We ran vdW-DF-cx on WAlO₄ (#65) (-0.75% uniaxial deformation along [010]) and found that its mean density of states in a window of roughly ±0.2 eV centred on EF is 0.217 states/eV per atom.

We ran DFT (PBEsol) on PbHg2ZnTe4 (I-4) and found that its elastic stiffness coefficient c11 is 45.62 GPa, its elastic stiffness coefficient c12 is 34.86 GPa, its elastic stiffness coefficient c13 is 35.64 GPa, its elastic stiffness coefficient c33 is 50.06 GPa and its elastic stiffness coefficient c44 is -4.10 GPa.

We ran LAK on A15 V₃Au (+1.5% biaxial strain parallel to (111)) and found that its calculated bandgap is 0.00 eV. In the lab, unstrained V3Au (A15, Pm-3n) shows a band gap of 0 eV (a metal, no gap).

We ran r2SCAN meta-GGA on TaMoN (#129) (under 3 GPa) and found that its lattice constant a is 3.073 Å, its lattice parameter c is 7.802 Å, its crystal density is 13.12 g/cm³, its average distance from each atom to its closest neighbor is 2.190 Å, its shortest Mo–X distance (X in the first shell) is 2.185 Å and its largest Mo–ligand distance in the first coordination shell is 2.185 Å. When TaMoN (P4/nmm) at ambient pressure is measured, a = 3.081, c = 7.8 Å (diffraction).

When Cs₂LuScSe₄ (#166) is calculated with HSE06 hybrid DFT, the elastic stiffness coefficient c33 is 82.37 GPa, the elastic stiffness coefficient c44 is 23.77 GPa, the Poisson's ratio from the Hill-averaged bulk and shear moduli is 0.244, the longitudinal wave speed cL in a polycrystal is 3.625 km/s, the polycrystalline transverse sound velocity is 2.110 km/s and the Debye temperature ΘD from the average sound velocity is 223.4 K.

We ran MACE-MPA-0 (machine-learned potential) on Re₂Ir₃Zn (#123) and found that its V/N is 14.5 Å^3/atom.

When Ga₅Al₃Se₇S (#156) (under 1 GPa) is calculated with DFT-LDA, the directionally averaged hole effective mass (harmonic mean) is 0.356 mₑ.

We ran r2SCAN meta-GGA on Nb3Sn2 (P4/mbm) and found that its V/N is 19.8 Å^3/atom.